Calculated properties

At the PBE level, a (110)-oriented surface of ordered PbSe0.5Te0.5 in Pmc21, #26 (15.9 Å film) shows a theoretical direct band gap of 0.354 eV. Experimentally, bulk PbSe0.5Te0.5 (alloy, Fm-3m) has a band gap of 0.3 eV (300 K, optical gap).